When zincblende zinc(II) oxide (-4.5% biaxial strain in the (110) plane, other dimensions held) is calculated with LDA (remark: without LO-TO splitting), the highest optical phonon frequency at Γ is 531 cm-1. Experimentally, unstrained ZnO (P63mc) has a highest zone-centre phonon of 551.7 cm⁻¹ (single crystal, 10 K, inelastic neutron scattering). When lutetium tantalate (R-3m, no. 166) is calculated with r²SCAN, the cell volume per atom is 11.0 Å³ per atom. Experimentally, LuTaO4 (P2/c) has a volume of 11.92 Å³/atom (diffraction). We ran PET-OMat-S (machine-learned potential) on CsCl-type PdAl and found that its K0 is 148 GPa. When LaYGa2O6 (Fm-3m) is calculated with rSCAN, the calculated band gap Eg is 3.51 eV. We ran SevenNet-0 (machine-learned potential) on ordered CoNiAs1.5P0.5 (Pmm2, no. 25) (at 20 GPa) (remark: doubtful: it relaxed to a cell whose proportions differ from the given one's by over 8%) and found that its cell volume per atom is 12.3 Å³ per atom. We ran GFN1-xTB (tight binding) on W3ReSe8 (Pmm2, no. 25) and found that its density of states within about 0.4 eV of the Fermi energy is 0.227 states/eV per atom. When AlB2-type hafnium diboride (+1.6% uniaxial strain along [0001], other dimensions held) is calculated with GGA-PBEsol (remark: without LO-TO splitting), the highest optical phonon frequency at Γ is 826 cm-1. We ran GGA-PBE on CsGaOS (Pmm2, no. 25) (on the lattice of CsInOS) and found that its calculated band gap Eg is 0.00 eV. When Ni3Cu3Sn2 (Pm, no. 6) (+1.5% shear strain between [010] and [001]) is calculated with GGA-PBE, the density of states within about 0.2 eV of the Fermi energy is 0.488 states/eV per atom. When Cu4InGa3O8 (P-3m1) (-1.5% biaxial strain in the (0001) plane) is calculated with SevenNet-l3i5 (machine-learned potential), the strain energy per atom is 3.888 meV per atom and the mean in-plane stress (negative in compression) is -3.519 GPa. When Mo3CrS4Se4 (P3m1) is calculated with rVV10, the cell parameter a is 3.259 Å, the c lattice constant is 25.40 Å, the crystallographic density Dx is 5.572 g cm⁻³, the mean nearest-neighbour distance is 2.466 Å, the shortest Mo nearest-neighbour distance is 2.436 Å and the distance from molybdenum to the furthest atom in its first coordination sphere is 2.558 Å. We ran PBE+U on Gd3Ag2P4 (Pnnm, no. 58) and found that its E_form is -0.91 eV per atom. When PtPb4 (P4/nbm, no. 125) (at 4.5 GPa) is calculated with GGA-PBEsol, the cell volume per atom is 24.9 Å³ per atom. When PtPb4 (P4/nbm) at ambient pressure is measured, the volume is 26.55 Å³/atom (diffraction). When demicheleite-(Br) (bismuth sulfide bromide) (Pnma, no. 62) (+1.2% uniaxial strain along [010]) is calculated with r2SCAN+D3(BJ), the electron band mass is 0.43 m_e. When PbGeC2 (P-4m2) is calculated with PET-OMAD-S (machine-learned potential), the minimum optical phonon frequency ω_min at the Γ point (imaginary modes negative) is 121.9 cm-1. When ScAl3O6 (P-3m1, no. 164) (-2% biaxial strain in the (0001) plane) is calculated with GW (G₀W₀@PBE), the calculated smallest direct gap is 6.845 eV. We ran GGA-PBEsol on ordered Al0.2Sc0.8N (I4/m, no. 87) (remark: doubtful) and found that its minimum optical phonon frequency ω_min at the Γ point (imaginary modes negative) is 103.6 cm-1. When CdHgPCl (Pmm2, no. 25) (+2.4% biaxial strain in the (010) plane) is calculated with r2SCAN+rVV10 (remark: doubtful), the mh* (harmonic average over directions) is 0.503 m_e. When ordered GaTe0.25Se0.75 (P3m1, no. 156) (at 4 GPa) is calculated with PBEsol+D3(BJ), the calculated smallest direct gap is 0.567 eV. We ran GGA-PBE on Mg5ZnO6 (C2/m, no. 12) (-1% biaxial strain in the (001) plane) and found that its electron band mass is 0.33 m_e. We ran PW91 on NbW3AlN5 (P3m1) and found that its density of states within about 0.2 eV of the Fermi energy is 0.411 states/eV per atom. We ran LDA+SOC on W (Im-3m) and found that its calculated band gap Eg is 0.00 eV. In the lab, W (Im-3m) shows a band gap of 0 eV (a metal, no gap). We ran GGA-PBEsol on MnNi4Co5 (P3m1, no. 156) (+3% uniaxial strain along [1-100]) and found that its density of states within about 0.2 eV of the Fermi energy is 1.256 states/eV per atom, its degree of spin polarisation around EF is -46.36 %, its highest spin magnetic moment among all atomic sites is 1.729 μ_B, its strain energy per atom is 8.363 meV per atom and its σ (uniaxial, tension positive) is 8.395 GPa. When SnSi4C5 (P3m1) is calculated with GGA-PBE, the cell volume per atom is 11.6 Å³ per atom.